First-principles data

K4Sc5S10 (C2/m)
functional: DFT (r2SCAN)
magnetic moment: 0.00 μB per atom

AgInTe2 (silver indium telluride) (I41/amd, tetragonal)
functional: DFT (r2SCAN)
magnetic moment: 0.00 μB per atom

Li2Mn3O(BO3)2 (Cc)
functional: DFT (r2SCAN)
magnetic moment: 0.36 μB per atom

CuCeGe (P63/mmc, hexagonal)
functional: DFT (r2SCAN)
remark: the magnetic order is undecided
magnetic moment: 0.34 μB per atom
measured: saturation moment per atom 0.4 μB (powder, 4.2 K, magnetization to 35 T extrapolated to zero field)

TaRuAg2O6 (R-3, rhombohedral)
functional: hybrid DFT (HSE06)
magnetic moment: 0.00 μB per atom

Al3CoY3Si2 (P-62m, hexagonal)
functional: DFT (r2SCAN)
magnetic moment: 0.00 μB per atom

Co2Ge3S3 (R-3)
functional: DFT-PBE
magnetic moment: 0.00 μB per atom

CsK4CuO3 (P4/mmm)
functional: DFT-PBE
magnetic moment: 0.00 μB per atom

ZnF2 (zinc fluoride) (P-3m1, trigonal)
functional: DFT-PBE
magnetic moment: 0.00 μB per atom

KNbV2O8 (Pnma)
functional: r²SCAN+rVV10
magnetic moment: 0.00 μB per atom

HfMoO7Te (P3, trigonal)
functional: r²SCAN+D4
magnetic moment: 0.00 μB per atom

ZrTi2Ru (P4/nmm)
functional: DFT-PBEsol
magnetic moment: 0.00 μB per atom

Zr3HfRb2O9 (R3m, rhombohedral)
functional: DFT (r2SCAN)
magnetic moment: 0.00 μB per atom

cubic barium fluoride
functional: DFT (r2SCAN)
magnetic moment: 0.00 μB per atom

Mo2Nb2Ba3O13 (I4/mmm, tetragonal)
functional: DFT (r2SCAN)
magnetic moment: 0.02 μB per atom

CoFe2B (I-4, tetragonal)
functional: DFT-PBE
magnetic moment: 1.33 μB per atom

Pb5CuF12 (C2/m)
functional: DFT (r2SCAN)
remark: the magnetic order is undecided
magnetic moment: 0.06 μB per atom

PtCrSb (F-43m, cubic)
functional: DFT (r2SCAN)
magnetic moment: 0.00 μB per atom

SrCrO4 (strontium chromate) (I41/a, tetragonal)
functional: r²SCAN+rVV10
magnetic moment: 0.00 μB per atom

monoclinic GeAs (C2/m)
functional: rev-vdW-DF2
magnetic moment: 0.00 μB per atom

Eu3GeS4Br2 (P31m, trigonal)
functional: r²SCAN+rVV10
magnetic moment: 2.10 μB per atom

OsTi5As2 (I4/mcm, tetragonal)
functional: DFT-PBE
magnetic moment: 0.00 μB per atom

IrCaP (I41md, tetragonal)
functional: DFT (r2SCAN)
magnetic moment: 0.00 μB per atom

NiLiF3 (P1, triclinic)
functional: r²SCAN+rVV10
magnetic moment: 0.20 μB per atom

NiPaSi (P-6m2, hexagonal)
functional: DFT (r2SCAN)
magnetic moment: 0.22 μB per atom

Fe3CeSi2 (P6/mmm, hexagonal)
functional: DFT (r2SCAN)
magnetic moment: 0.00 μB per atom

Zr2Te3I (Pm, monoclinic)
functional: r²SCAN+rVV10
magnetic moment: 0.00 μB per atom

Al4Nb4Si2C9 (P-3m1, trigonal)
functional: DFT (r2SCAN)
magnetic moment: 0.00 μB per atom

Tl2HfSe3 (P21/m)
functional: DFT (r2SCAN)
magnetic moment: 0.00 μB per atom

Rh10Fe5Ce (I4/mmm, tetragonal)
functional: DFT (r2SCAN)
magnetic moment: 0.00 μB per atom

CuTi4LiAs2 (I4/mcm, tetragonal)
functional: DFT (r2SCAN)
remark: the magnetic order is undecided
magnetic moment: 0.00 μB per atom

Cu2KO3 (I41/amd, tetragonal)
functional: DFT (r2SCAN)
magnetic moment: 0.00 μB per atom